Relaxed structures from a DFT study of Ga on Ti's site in Pb2ZrTiO6 (R3m)

They can include metastable forms and reference structures, such as a clean host or a free molecule. Learned potentials proposed many of the starting structures, and made any amorphous part.

A periodic cell (GaO36Pb12Ti5Zr6, charge +1), relaxed in r2SCAN with forces of up to 0.13 eV/Å left:
60
Lattice="5.7339 -6.621 -4.7477 -2.867 8.2762 -4.7477 5.7339 6.621 4.7477" pbc="T T T"
O 4.304 2.349 -7.428
Pb 2.726 4.777 -7.249
Ga 2.786 1.666 -6.342
O 1.576 5.98 -5.402
O 2.745 3.353 -5.274
O 7.26 5.86 -5.313
O 5.679 -1.648 -5.236
O 4.261 0.852 -5.166
O 4.456 5.733 -5.167
Pb 5.69 3.328 -4.81
Pb 8.395 8.133 -4.825
O 3.863 0.03 -3.981
Zr 6 0.023 -3.927
Zr 8.603 4.9 -3.872
Zr 2.875 4.964 -3.911
O 3.11 -3.082 -2.888
O 2.777 6.751 -2.852
O 1.575 9.157 -2.903
O 7.301 9.193 -2.875
O 5.718 1.715 -2.777
O 4.284 4.045 -2.814
O 1.264 4.199 -2.839
O 6.976 4.174 -2.839
O 8.434 6.708 -2.829
O 7.211 -0.918 -2.695
O 4.285 9.106 -2.71
Pb 8.919 1.506 -2.544
Pb 2.922 1.772 -2.457
Pb 0.105 6.469 -2.513
Pb 5.862 6.502 -2.473
Ti 8.58 -1.697 -1.476
Ti 5.758 3.222 -1.512
Ti 0.033 3.314 -1.47
Ti 2.96 8.26 -1.504
Ti 2.74 -1.735 -1.439
O 3.076 0.025 -0.621
O 1.399 7.483 -0.576
O 8.734 0.006 -0.49
O 1.405 2.503 -0.481
O 10.029 2.516 -0.533
O 4.288 2.57 -0.495
O 7.15 2.559 -0.455
O 5.662 4.988 -0.535
O 7.051 7.549 -0.544
O 2.763 9.937 -0.527
Pb 8.677 4.71 -0.386
O 4.225 7.474 -0.443
O 4.416 12.413 -0.354
Pb 5.573 -0.06 -0.085
Pb 3.147 4.855 -0.099
Pb 5.872 9.718 -0.127
Zr 2.773 1.574 0.892
Zr 8.55 1.646 0.87
Zr 5.886 6.544 0.893
O 3.007 3.381 1.925
O 4.221 5.841 1.89
O 5.681 8.381 1.905
O 7.321 5.756 2.027
O 4.273 10.732 2.047
Pb 5.489 3.102 2.207

A periodic cell (GaO36Pb12Ti5Zr6, charge +1), relaxed in r2SCAN:
60
Lattice="5.7339 -6.621 -4.7477 -2.867 8.2762 -4.7477 5.7339 6.621 4.7477" pbc="T T T"
O 4.158 2.571 -7.624
Ga 2.828 1.67 -6.291
O 5.902 -1.62 -5.412
O 4.257 5.888 -5.356
O 4.372 0.905 -5.324
O 2.89 3.37 -5.3
O 7.126 5.859 -5.231
O 1.217 5.77 -5.149
Pb 5.625 3.045 -4.964
Zr 2.858 5.129 -4.178
Zr 5.631 -0.079 -3.909
Zr 8.54 4.899 -3.872
O 5.763 1.751 -2.887
O 0.183 1.906 -2.906
O -1.177 4.217 -2.902
O 8.711 6.714 -2.869
O 2.844 6.759 -2.858
O 4.153 9.143 -2.885
O 4.165 -0.915 -2.833
O 7.23 -0.73 -2.849
O 4.334 4.177 -2.825
O 6.996 4.184 -2.796
O 7.163 9.014 -2.776
O 1.456 9.133 -2.761
Pb 5.929 -3.548 -2.628
Pb 8.312 1.421 -2.621
Pb 2.76 1.511 -2.537
O 2.902 3.95 -2.457
Pb -0.248 6.596 -2.547
Pb 5.821 6.659 -2.436
Ti 2.787 8.206 -1.581
Ti 2.81 -1.687 -1.517
Ti 8.672 -1.642 -1.52
Ti -0.144 3.236 -1.459
Ti 5.766 3.298 -1.453
O 4.322 2.459 -0.552
O 1.419 2.584 -0.579
O 4.35 7.565 -0.555
O 4.185 12.499 -0.558
O 2.737 0.002 -0.53
O 8.462 0.031 -0.539
O 7.13 2.472 -0.535
O 10.04 2.53 -0.459
O 5.727 4.944 -0.467
O 7.202 7.32 -0.543
O 2.977 9.974 -0.536
O 1.481 7.557 -0.447
Pb 5.502 9.825 -0.284
Pb 5.859 0.107 -0.122
Pb 2.746 4.929 -0.124
Pb 8.373 5.064 -0.07
Pb 2.959 14.751 -0.084
Zr 2.903 1.659 0.809
Zr 8.627 1.641 0.875
Zr 5.675 6.668 0.87
O 8.424 3.392 1.942
O 2.756 3.455 1.881
O 7.197 5.791 1.896
O 4.195 5.883 1.996
Pb 5.827 3.225 2.259

A periodic cell (GaO36Pb12Ti5Zr6, charge +3), relaxed in r2SCAN with forces of up to 0.16 eV/Å left:
60
Lattice="5.7339 -6.621 -4.7477 -2.867 8.2762 -4.7477 5.7339 6.621 4.7477" pbc="T T T"
O 4.249 2.385 -7.487
Ga 2.77 1.671 -6.362
O 1.581 6.043 -5.383
O 2.664 3.381 -5.335
O 7.26 5.862 -5.311
O 5.599 -1.632 -5.187
O 4.213 0.997 -5.071
O 4.473 5.69 -5.105
O -1.303 5.804 -5.075
Pb 5.681 3.365 -4.899
Zr 2.784 4.964 -3.958
Zr 5.952 0.012 -3.9
O 3.645 0.348 -3.894
Zr 8.598 4.897 -3.881
O 6.878 4.14 -2.908
O 1.155 4.272 -2.892
O 1.523 9.07 -2.889
O 7.269 9.132 -2.89
O 3.12 -3.119 -2.84
O 4.067 3.742 -2.828
O 2.77 6.684 -2.782
O 8.438 6.665 -2.789
O 7.206 -0.925 -2.696
O 4.266 9.099 -2.727
Pb 8.917 1.449 -2.604
O 5.625 1.596 -2.584
Pb 5.596 -3.521 -2.539
Pb 0.149 6.468 -2.515
Pb 5.88 6.586 -2.493
Pb 3.271 1.822 -2.192
Ti 0.016 3.269 -1.569
Ti 2.741 -1.78 -1.48
Ti 8.564 -1.702 -1.462
Ti 5.887 3.278 -1.473
Ti 2.945 8.25 -1.497
O 3.174 0.121 -0.792
O 1.629 2.474 -0.762
O 5.654 4.996 -0.58
O 7.011 7.56 -0.583
O 8.716 -0.004 -0.504
O 10.157 2.48 -0.476
O 7.282 2.643 -0.492
O 1.386 7.491 -0.481
O 2.742 9.944 -0.544
O 4.382 2.587 -0.394
Pb 8.804 4.732 -0.408
O 4.202 7.474 -0.425
Pb 5.851 9.687 -0.215
Pb 11.273 -0.156 -0.117
Pb 5.645 -0.063 -0.091
Pb 3.156 4.921 -0.101
Zr 2.803 1.595 0.943
Zr 8.571 1.62 0.861
Zr 5.923 6.549 0.89
O 4.238 5.819 1.878
O 5.68 8.384 1.883
O 2.971 3.349 1.968
O 7.31 5.73 2.046
O 4.189 10.675 2.115
Pb 5.498 3.122 2.219

A periodic cell (GaO78Pb26Ti12Zr13, charge +3), relaxed in r2SCAN:
130
Lattice="11.4679 -3.3105 4.7477 8.6009 1.6552 -9.4954 2.867 8.2762 9.4954" pbc="T T T"
O 9.932 2.525 -7.485
Ga 8.486 1.69 -6.371
O 7.057 0.841 -5.361
O 8.339 3.372 -5.336
O 12.961 0.842 -5.238
O 9.984 1.047 -5.111
Pb 11.404 3.446 -4.914
O 9.419 0.378 -3.953
Zr 17.176 0.011 -3.894
Zr 11.694 0.051 -3.939
Zr 8.511 4.957 -3.904
O 18.676 -0.912 -2.947
O 5.849 1.759 -2.885
O 9.862 3.708 -2.878
O 12.661 4.1 -2.934
O 6.949 4.253 -2.884
O 12.84 -1.032 -2.774
O 15.601 -0.756 -2.843
O 17.274 1.763 -2.839
O 11.428 1.58 -2.603
Pb 14.508 1.603 -2.384
Pb 11.456 6.745 -2.442
Pb 8.991 1.811 -2.213
Ti 14.368 -1.689 -1.461
Ti 5.737 3.302 -1.54
Ti 11.628 3.33 -1.452
Ti 17.212 3.335 -1.465
O 8.885 0.071 -0.874
O 7.42 2.501 -0.756
O 11.404 5.009 -0.617
O 2.851 0.005 -0.54
O 14.251 -0.009 -0.519
O 4.478 2.338 -0.505
O 15.83 2.43 -0.525
O 13.027 2.646 -0.499
O 18.711 2.664 -0.541
O 17.059 4.993 -0.538
O 12.948 7.441 -0.516
O 10.1 7.572 -0.545
O 10.161 2.516 -0.413
Pb 17.348 -0.192 -0.144
Pb 5.623 0.027 -0.072
Pb 11.521 -0.014 -0.077
Pb 11.428 9.862 -0.052
Pb 14.38 4.916 -0.001
Pb 8.658 4.961 -0.009
Zr 2.83 1.605 0.911
Zr 14.395 1.615 0.937
Zr 8.645 1.663 0.934
Zr 11.484 6.619 0.895
Zr 17.223 6.612 0.91
O 7.075 0.766 1.793
O 11.618 -1.55 1.915
O 10.071 0.669 1.904
O 4.392 0.75 1.889
O 12.763 0.934 1.918
O 3.034 3.386 1.886
O 8.66 3.371 1.947
O 14.482 3.428 1.925
O 20.249 3.377 1.901
O 18.675 5.595 1.882
O 12.974 5.709 1.915
O 9.942 5.787 1.897
O 11.547 8.36 1.935
O 15.763 0.677 2.046
O 7.245 5.672 1.952
O 15.631 5.908 1.964
Pb 14.412 8.036 2.203
Pb 14.431 -1.716 2.301
Pb 8.672 -1.62 2.312
Pb 11.494 3.232 2.323
Pb 17.216 3.247 2.334
Pb 5.59 3.277 2.267
Pb 8.637 8.213 2.333
Ti 5.781 0.013 3.205
Ti 11.511 -0.014 3.263
Ti 8.564 4.926 3.287
Ti 14.339 4.922 3.307
Ti 20.063 4.962 3.252
O 5.734 1.676 4.146
O 10.097 -0.907 4.178
O 7.252 -0.712 4.154
O 13.002 -0.716 4.218
O 11.41 1.663 4.231
O 4.337 4.141 4.186
O 12.948 4.06 4.203
O 18.677 4.081 4.204
O 10.115 4.23 4.227
O 15.815 4.225 4.248
O 8.618 6.605 4.209
O 19.936 6.627 4.18
O 17.198 1.604 4.251
O 7.254 4.095 4.313
O 14.159 6.658 4.269
Pb 11.332 6.439 4.475
Pb 14.304 1.582 4.723
Pb 8.58 1.674 4.721
Pb 17.309 6.452 4.691
Pb 5.787 6.7 4.726
Zr 5.69 3.287 5.614
Zr 17.229 3.246 5.669
Zr 11.474 3.289 5.67
Zr 8.728 8.252 5.661
O 17.31 5.053 6.629
O 11.746 5.169 6.59
O 4.355 7.318 6.648
O 10.209 7.298 6.636
O 7.091 7.456 6.64
O 12.944 2.327 6.684
O 7.183 2.378 6.661
O 15.659 2.515 6.7
O 9.883 2.583 6.661
O 5.847 5.018 6.693
Pb 11.406 -0.109 7.034
Pb 8.367 4.864 6.996
Pb 14.447 4.892 7.04
Ti 14.32 1.661 8.02
Ti 11.388 6.481 7.995
Ti 5.736 6.611 8.015
O 13.019 5.937 8.869
O 13.01 0.634 8.992
O 14.233 3.26 8.998
O 15.855 5.648 8.961
O 10.138 5.758 9.045
O 18.632 5.793 8.975
O 7.2 5.873 8.989
Pb 11.502 3.261 9.492
Zr 14.35 5 10.372
O 12.787 4.194 11.396
O 8.6 6.698 11.432

A periodic cell (GaO36Pb12Ti5Zr6, charge +2, atomic moments summing to 0.9 μB), relaxed in r2SCAN with forces of up to 0.42 eV/Å left:
60
Lattice="5.7339 -6.621 -4.7477 -2.867 8.2762 -4.7477 5.7339 6.621 4.7477" pbc="T T T"
O 4.28 2.363 -7.444
Pb 2.722 4.772 -7.257
Ga 2.763 1.676 -6.372
O 1.581 5.993 -5.395
O 2.719 3.347 -5.286
O 7.261 5.854 -5.31
O 5.613 -1.64 -5.198
O 4.249 0.919 -5.159
O 4.467 5.704 -5.157
Pb 5.703 3.354 -4.827
Pb 8.4 8.123 -4.847
O 3.779 0.204 -4.008
Zr 6.01 0.018 -3.915
Zr 8.606 4.901 -3.872
Zr 2.861 4.957 -3.925
O 3.117 -3.094 -2.877
O 6.95 4.177 -2.851
O 1.563 9.134 -2.891
O 7.291 9.185 -2.886
O 4.233 3.943 -2.822
O 1.244 4.233 -2.828
O 2.781 6.731 -2.841
O 8.434 6.702 -2.823
O 1.614 -0.867 -2.735
O 7.217 -0.929 -2.698
O 5.751 1.683 -2.745
O 4.277 9.107 -2.707
Pb 8.929 1.476 -2.56
Pb 0.143 6.454 -2.532
Pb 5.866 6.518 -2.475
Pb 2.93 1.827 -2.336
Ti 8.584 -1.706 -1.472
Ti 5.784 3.217 -1.523
Ti 0.004 3.324 -1.483
Ti 2.96 8.255 -1.498
Ti 2.743 -1.746 -1.447
O 3.085 0.047 -0.652
O 1.409 7.457 -0.555
O 7.037 7.549 -0.572
O 8.723 -0.004 -0.491
O 1.455 2.513 -0.538
O 4.303 2.547 -0.498
O 10.05 2.503 -0.524
O 7.191 2.601 -0.461
O 5.655 4.983 -0.544
O 2.755 9.933 -0.522
Pb 8.668 4.672 -0.371
O 4.227 7.48 -0.433
O 4.416 12.419 -0.35
Pb 5.866 9.696 -0.153
Pb 5.577 -0.063 -0.088
Pb 3.166 4.873 -0.098
Zr 2.78 1.573 0.921
Zr 8.547 1.623 0.868
Zr 5.906 6.545 0.891
O 3.016 3.375 1.93
O 4.237 5.841 1.895
O 5.71 8.388 1.902
O 4.252 10.721 2.073
Pb 5.501 3.101 2.215

A periodic cell (GaO78Pb26Ti12Zr13, charge +1), relaxed in r2SCAN:
130
Lattice="11.4679 -3.3105 4.7477 8.6009 1.6552 -9.4954 2.867 8.2762 9.4954" pbc="T T T"
O 9.965 2.435 -7.5
Ga 8.528 1.68 -6.347
O 7.118 0.843 -5.311
O 15.821 0.839 -5.346
O 12.97 0.85 -5.333
O 8.497 3.353 -5.292
O 10.056 0.893 -5.215
Pb 11.458 3.345 -4.777
Zr 11.758 0.038 -3.972
O 9.635 0.071 -4.046
Zr 17.182 0.018 -3.876
Zr 8.604 4.923 -3.87
O 18.711 -0.85 -2.902
O 15.651 -0.828 -2.864
O 17.251 1.784 -2.864
O 10.157 4.068 -2.883
O 12.844 4.082 -2.874
O 12.899 -0.994 -2.758
O 5.802 1.74 -2.845
O 11.573 1.711 -2.815
O 7.085 4.136 -2.817
Pb 8.575 1.729 -2.478
Pb 14.394 1.667 -2.38
Pb 11.443 6.582 -2.433
Ti 14.378 -1.68 -1.475
Ti 5.727 3.28 -1.47
Ti 11.509 3.274 -1.495
Ti 17.231 3.305 -1.482
O 8.782 0.012 -0.714
O 4.308 2.446 -0.557
O 15.788 2.488 -0.573
O 11.49 4.983 -0.591
O 17.162 4.984 -0.559
O 10.096 7.492 -0.587
O 2.895 -0.01 -0.538
O 14.322 -0.008 -0.549
O 7.162 2.491 -0.504
O 10.077 2.522 -0.537
O 12.966 2.546 -0.527
O 18.672 2.572 -0.525
O 12.95 7.443 -0.535
Pb 11.463 -0.051 -0.058
Pb 17.319 -0.128 -0.053
Pb 5.655 -0.013 -0.047
Pb 8.651 4.891 -0.022
Pb 14.315 4.872 -0.041
Pb 11.426 9.871 -0.031
Zr 8.628 1.613 0.837
Zr 2.829 1.604 0.92
Zr 14.372 1.606 0.91
Zr 11.486 6.601 0.876
Zr 17.219 6.578 0.885
O 7.143 0.684 1.835
O 11.534 -1.554 1.877
O 4.462 0.846 1.859
O 10.147 0.754 1.87
O 12.834 0.83 1.941
O 15.872 0.757 1.922
O 8.676 3.35 1.892
O 2.922 3.401 1.874
O 14.442 3.414 1.883
O 20.17 3.411 1.875
O 7.274 5.667 1.889
O 9.963 5.732 1.871
O 13.001 5.744 1.898
O 18.696 5.681 1.906
O 15.646 5.84 1.903
O 11.453 8.357 1.898
Pb 14.444 8.024 2.198
Pb 8.676 -1.659 2.304
Pb 14.39 -1.715 2.32
Pb 11.454 3.19 2.306
Pb 17.21 3.195 2.314
Pb 5.657 3.258 2.266
Pb 8.674 8.26 2.343
Ti 5.824 0.007 3.198
Ti 8.588 4.913 3.235
Ti 20.083 4.947 3.239
Ti 11.502 -0.023 3.264
Ti 14.365 4.913 3.272
O 10.051 -0.86 4.16
O 12.918 -0.824 4.223
O 17.186 1.645 4.202
O 5.805 1.651 4.154
O 11.455 1.653 4.219
O 4.312 4.105 4.178
O 7.216 4.111 4.204
O 10.077 4.141 4.199
O 12.945 4.086 4.171
O 18.667 4.122 4.192
O 15.827 4.163 4.195
O 8.651 6.589 4.192
O 14.345 6.618 4.199
O 20.039 6.607 4.199
Pb 11.355 6.458 4.461
Pb 14.326 1.597 4.719
Pb 8.645 1.683 4.708
Pb 17.355 6.434 4.667
Pb 5.779 6.698 4.723
Zr 5.727 3.297 5.591
Zr 17.238 3.254 5.647
Zr 8.696 8.238 5.642
Zr 11.502 3.325 5.654
O 13.013 2.429 6.64
O 7.294 2.488 6.622
O 5.846 5.049 6.639
O 17.285 5.043 6.617
O 11.717 5.2 6.555
O 4.384 7.365 6.643
O 10.231 7.375 6.643
O 7.093 7.452 6.623
O 15.7 2.446 6.657
O 9.973 2.524 6.666
Pb 8.381 4.826 6.997
Pb 14.416 4.874 7.042
Pb 11.45 -0.098 7.075
Ti 14.332 1.638 8.002
Ti 11.38 6.534 8.029
Ti 5.734 6.604 8.002
O 13.045 5.923 8.819
O 12.933 0.787 8.934
O 14.303 3.289 8.947
O 7.208 5.83 8.932
O 15.873 5.676 8.967
O 10.126 5.767 9.034
O 18.67 5.785 8.957
Pb 11.486 3.217 9.479
Zr 14.356 4.961 10.36
O 12.795 4.167 11.366
O 8.536 6.711 11.358

A periodic cell (GaO36Pb12Ti5Zr6, charge +1), relaxed in HSE06:
60
Lattice="5.7339 -6.621 -4.7477 -2.867 8.2762 -4.7477 5.7339 6.621 4.7477" pbc="T T T"
O 4.273 2.363 -7.468
Pb 2.711 4.78 -7.204
Ga 2.784 1.669 -6.343
O 1.542 5.968 -5.402
O 5.702 -1.649 -5.261
O 2.74 3.365 -5.283
O 7.226 5.845 -5.316
O 4.273 0.845 -5.159
O 4.433 5.756 -5.197
Pb 5.693 3.347 -4.759
Pb 8.396 8.132 -4.784
O 3.91 0.045 -3.999
Zr 6.03 0.042 -3.933
Zr 8.6 4.89 -3.862
Zr 2.868 4.964 -3.898
O 3.093 -3.091 -2.9
O 2.774 6.751 -2.871
O 1.556 9.161 -2.917
O 7.277 9.184 -2.879
O 5.743 1.734 -2.797
O 4.296 4.055 -2.843
O 1.27 4.195 -2.85
O 6.987 4.174 -2.84
O 8.434 6.699 -2.848
O 7.232 -0.91 -2.718
O 4.263 9.105 -2.747
Pb 8.936 1.507 -2.508
Pb 0.117 6.448 -2.488
Pb 2.593 11.368 -2.502
Pb 2.924 1.765 -2.434
Pb 5.868 6.504 -2.428
Ti 8.568 -1.694 -1.461
Ti 5.772 3.217 -1.498
Ti 0.04 3.317 -1.451
Ti 2.974 8.262 -1.498
Ti 2.719 -1.741 -1.427
O 3.048 0.019 -0.627
O 1.428 7.478 -0.588
O 8.728 0.007 -0.507
O 1.406 2.506 -0.501
O 10.031 2.528 -0.547
O 4.296 2.565 -0.528
O 7.153 2.562 -0.469
O 5.677 4.979 -0.538
O 4.235 7.487 -0.483
O 7.055 7.54 -0.542
O 2.781 9.933 -0.541
O 4.395 12.418 -0.38
Pb 8.677 4.713 -0.337
Pb 3.146 4.855 -0.058
Pb 5.871 9.718 -0.077
Pb 5.556 -0.064 -0.048
Zr 2.761 1.571 0.898
Zr 8.54 1.644 0.878
Zr 5.896 6.539 0.904
O 2.999 3.381 1.903
O 4.235 5.838 1.874
O 5.684 8.372 1.9
O 7.332 5.746 2.009
O 4.285 10.736 2.023

A periodic cell (GaO36Pb12Ti5Zr6, charge +3), relaxed in HSE06 with forces of up to 0.16 eV/Å left:
60
Lattice="5.7339 -6.621 -4.7477 -2.867 8.2762 -4.7477 5.7339 6.621 4.7477" pbc="T T T"
O 4.229 2.401 -7.53
Pb 2.726 4.764 -7.248
Ga 2.77 1.676 -6.359
O 2.642 3.4 -5.357
O 1.549 6.031 -5.379
O 7.227 5.847 -5.314
O 5.608 -1.631 -5.203
O 4.453 5.704 -5.129
O 4.21 0.999 -5.048
Pb 5.684 3.368 -4.86
Pb 8.411 8.113 -4.818
Pb 2.771 8.197 -4.792
Zr 2.76 4.963 -3.953
Zr 5.973 0.027 -3.9
O 3.685 0.375 -3.87
Zr 8.594 4.885 -3.866
O 4.029 3.714 -2.864
O 6.887 4.136 -2.901
O 1.133 4.285 -2.914
O 1.499 9.068 -2.902
O 7.25 9.114 -2.901
O 3.119 -3.129 -2.846
O 2.76 6.684 -2.8
O 8.436 6.653 -2.807
O 4.25 9.098 -2.756
O 7.219 -0.917 -2.713
Pb 8.932 1.44 -2.574
O 5.652 1.622 -2.598
Pb 0.155 6.456 -2.494
Pb 5.884 6.598 -2.452
Pb 2.618 11.407 -2.487
Pb 3.323 1.826 -2.17
Ti 0.028 3.26 -1.565
Ti 2.724 -1.794 -1.48
Ti 2.947 8.253 -1.491
Ti 8.55 -1.702 -1.441
Ti 5.926 3.283 -1.446
O 3.174 0.125 -0.836
O 1.657 2.483 -0.805
O 5.667 4.992 -0.586
O 7.009 7.555 -0.581
O 2.748 9.94 -0.556
O 8.707 -0.009 -0.513
O 10.177 2.481 -0.498
O 7.302 2.657 -0.49
O 1.396 7.497 -0.485
O 4.197 7.483 -0.466
O 4.413 2.582 -0.402
Pb 8.833 4.736 -0.369
O 4.412 12.427 -0.355
Pb 5.843 9.685 -0.181
Pb 3.154 4.931 -0.065
Zr 2.799 1.605 0.941
Zr 8.563 1.616 0.873
Zr 5.934 6.54 0.901
O 2.963 3.353 1.948
O 4.246 5.824 1.862
O 5.666 8.378 1.868
O 7.297 5.683 2.023
O 4.196 10.678 2.101

A periodic cell (GaO36Pb12Ti5Zr6, charge +2, net moment 1 μB), relaxed in HSE06 with forces of up to 0.10 eV/Å left:
60
Lattice="5.7339 -6.621 -4.7477 -2.867 8.2762 -4.7477 5.7339 6.621 4.7477" pbc="T T T"
O 4.226 2.41 -7.478
Pb 2.683 4.783 -7.226
Ga 2.716 1.713 -6.401
O 1.526 5.973 -5.392
O 2.701 3.369 -5.285
O 7.224 5.814 -5.299
O 5.674 -1.627 -5.205
O 4.257 0.898 -5.197
O 4.443 5.74 -5.195
Pb 5.781 3.399 -4.769
Pb 8.42 8.119 -4.805
Pb 2.656 8.199 -4.799
O 3.863 0.18 -4.169
Zr 6.09 0.022 -3.925
Zr 2.899 4.941 -3.912
Zr 8.629 4.904 -3.837
O 3.063 -3.113 -2.892
O 2.752 6.737 -2.867
O 1.542 9.15 -2.887
O 7.257 9.194 -2.91
O 1.662 -0.848 -2.767
O 5.73 1.689 -2.795
O 4.312 4.033 -2.835
O 1.284 4.219 -2.824
O 6.999 4.151 -2.844
O 8.431 6.707 -2.842
O 7.281 -0.901 -2.727
O 4.244 9.083 -2.747
Pb 8.964 1.46 -2.535
Pb 0.232 6.417 -2.547
Pb 2.612 11.365 -2.491
Pb 5.861 6.489 -2.425
Pb 2.808 1.802 -2.329
Ti 5.737 3.185 -1.531
Ti 2.988 8.265 -1.484
Ti 2.719 -1.742 -1.424
Ti 8.585 -1.711 -1.45
Ti -0.002 3.349 -1.429
O 3.015 0.015 -0.584
O 1.455 7.462 -0.561
O 7.04 7.558 -0.564
O 8.734 -0.003 -0.514
O 1.419 2.519 -0.519
O 10.025 2.544 -0.531
O 4.291 2.554 -0.531
O 7.162 2.585 -0.482
O 5.708 4.97 -0.534
O 4.245 7.479 -0.467
O 2.786 9.924 -0.518
O 4.378 12.424 -0.384
Pb 8.549 4.581 -0.334
Pb 3.189 4.859 -0.051
Pb 5.874 9.718 -0.08
Zr 2.755 1.578 0.935
Zr 8.516 1.606 0.869
Zr 5.925 6.547 0.9
O 3.019 3.392 1.917
O 4.278 5.838 1.889
O 5.713 8.381 1.915
O 4.304 10.746 2.055

A periodic cell (GaO36Pb12Ti5Zr6, charge +1), relaxed in DD-RSH-CAM with forces of up to 0.11 eV/Å left:
60
Lattice="5.7339 -6.621 -4.7477 -2.867 8.2762 -4.7477 5.7339 6.621 4.7477" pbc="T T T"
O 4.241 2.378 -7.482
Pb 2.683 4.767 -7.178
Ga 2.779 1.674 -6.333
O 1.508 5.956 -5.402
O 5.723 -1.644 -5.274
O 2.728 3.374 -5.29
O 7.194 5.827 -5.319
O 4.282 0.843 -5.169
O 4.406 5.764 -5.224
Pb 8.388 8.119 -4.759
Pb 2.658 8.205 -4.782
Pb 5.693 3.357 -4.732
O 3.945 0.049 -4.016
Zr 6.048 0.064 -3.934
Zr 8.606 4.896 -3.855
Zr 2.872 4.97 -3.897
O 3.077 -3.098 -2.89
O 4.307 4.062 -2.865
O 1.278 4.184 -2.852
O 8.43 6.708 -2.852
O 2.756 6.758 -2.881
O 1.539 9.164 -2.926
O 7.259 9.169 -2.881
O 1.62 -0.866 -2.755
O 5.771 1.753 -2.811
O 6.995 4.169 -2.842
O 4.235 9.094 -2.769
O 7.262 -0.894 -2.746
Pb 8.958 1.501 -2.48
Pb 0.13 6.426 -2.472
Pb 2.579 11.366 -2.479
Pb 2.946 1.749 -2.406
Pb 5.874 6.502 -2.399
Ti 8.552 -1.69 -1.461
Ti 5.786 3.223 -1.497
Ti 0.043 3.323 -1.452
Ti 2.971 8.26 -1.493
Ti 2.702 -1.738 -1.42
O 3.03 0.014 -0.615
O 4.308 2.56 -0.552
O 1.438 7.472 -0.598
O 8.734 0.01 -0.514
O 1.415 2.514 -0.521
O 10.038 2.54 -0.547
O 7.164 2.565 -0.48
O 5.689 4.979 -0.538
O 4.242 7.487 -0.504
O 7.06 7.532 -0.543
O 2.783 9.933 -0.546
O 4.363 12.429 -0.394
Pb 8.688 4.701 -0.3
Pb 5.875 9.707 -0.056
Pb 3.167 4.845 -0.039
Zr 2.742 1.579 0.903
Zr 8.526 1.64 0.884
Zr 5.907 6.536 0.915
O 2.999 3.389 1.894
O 4.249 5.83 1.868
O 5.69 8.372 1.899
O 4.298 10.74 2.008

A periodic cell (GaO36Pb12Ti5Zr6, charge +3), relaxed in DD-RSH-CAM with forces of up to 0.14 eV/Å left:
60
Lattice="5.7339 -6.621 -4.7477 -2.867 8.2762 -4.7477 5.7339 6.621 4.7477" pbc="T T T"
O 4.204 2.428 -7.538
Pb 2.703 4.754 -7.234
Ga 2.765 1.685 -6.349
O 2.622 3.409 -5.365
O 1.509 6.014 -5.371
O 7.196 5.824 -5.318
O 5.634 -1.62 -5.211
O 4.419 5.711 -5.156
O 4.221 1.006 -5.053
Pb 5.689 3.378 -4.812
Pb 8.408 8.1 -4.785
Pb 2.734 8.186 -4.767
Zr 2.751 4.962 -3.953
Zr 5.999 0.049 -3.904
O 3.733 0.392 -3.872
Zr 8.602 4.887 -3.854
O 4.006 3.69 -2.893
O 6.9 4.136 -2.882
O 1.137 4.276 -2.911
O 1.482 9.087 -2.913
O 7.236 9.103 -2.903
O 3.106 -3.138 -2.834
O 2.729 6.698 -2.82
O 8.426 6.671 -2.821
O 4.227 9.087 -2.772
O 7.25 -0.892 -2.735
O 5.679 1.663 -2.625
Pb 8.963 1.421 -2.542
Pb 0.156 6.43 -2.484
Pb 2.601 11.405 -2.458
Pb 5.889 6.585 -2.416
Pb 3.349 1.816 -2.17
Ti 0.045 3.255 -1.573
Ti 2.707 -1.8 -1.482
Ti 2.936 8.256 -1.491
Ti 8.53 -1.704 -1.435
Ti 5.951 3.277 -1.434
O 3.158 0.127 -0.853
O 1.664 2.482 -0.829
O 5.682 4.984 -0.574
O 7.011 7.548 -0.575
O 2.755 9.937 -0.55
O 8.714 -0.012 -0.512
O 10.181 2.499 -0.51
O 7.316 2.658 -0.489
O 1.403 7.498 -0.498
O 4.197 7.481 -0.493
O 4.422 2.573 -0.44
O 4.382 12.43 -0.375
Pb 8.877 4.716 -0.35
Pb 5.841 9.665 -0.172
Pb 3.167 4.926 -0.048
Zr 2.781 1.626 0.944
Zr 8.548 1.606 0.885
Zr 5.95 6.531 0.914
O 2.961 3.371 1.931
O 4.257 5.824 1.852
O 5.681 8.385 1.866
O 7.314 5.682 2.01
O 4.21 10.694 2.1
